Calculated properties

We ran GGA-PBEsol on Co3Al2 (R-3m) and found that its volume is 12.3 Å3/atom.
When beta-HgS (biaxially strained by -0.75% in the (001) plane) is calculated with r²SCAN, the volume is 26.1 Å3/atom. In the lab, unstrained HgS (F-43m) shows a volume of 25.05 Å³/atom (diffraction).
When chalcopyrite CdGeP2 (I-42d) is calculated with r²SCAN, the volume is 22.5 Å3/atom. Experimentally, CdGeP2 (I-42d) has a volume of 22.15 Å³/atom (diffraction).
When monoclinic C15H7Cl2N4O2 (P2_1/c) (under 0.5 GPa pressure) is calculated with rVV10, the volume is 11.0 Å3/atom. In experiments on C15H7Cl2N4O2 (P21/c) at ambient pressure, the volume is 11.85 Å³/atom (293 K, diffraction).
We ran PET-OMAD-S (machine-learned potential) on trigonal In5AlN4Sb2 (P3m1) and found that its volume is 18.8 Å3/atom.
We ran r2SCAN+D3(BJ) on CCl4 (Cmc21) and found that its volume is 25.5 Å3/atom.
We ran r2SCAN-L on SiTe2 (I4/mcm) and found that its volume is 27.0 Å3/atom.
When Sr2Cu3O5 (Cmmm) (-0.8% uniaxial strain along [100]) is calculated with HSE, the volume is 13.2 Å3/atom.